DFT (PBEsol) run on ordered Sc₀.₅Ga₀.₅N [#166] finished: density ρ = 5.769 g/cm³, mean distance to the closest neighbouring atom = 2.162 Å
GFN1-xTB (tight binding) run on W3MoS8 [Imm2], +2% uniaxial strain along [100], other dimensions held finished: calculated energy band gap = 1.62 eV; vs experimental value: Mo0.25W0.75S2 (alloy, P63/mmc): optical gap = 1.9 eV (1 layer, reflectance contrast at room temperature)
DFT (r2SCAN) run on SnGe₆Pb [#156], +2.25% biaxial strain in the (0001) plane (remark: doubtful) finished: energy difference ΔE with respect to the unstrained lattice = 10.47 meV/atom
DFT (LDA) run on Sn₂YKO₆ [#38] finished: harmonic mean of the directional hole effective masses = 1.553 m₀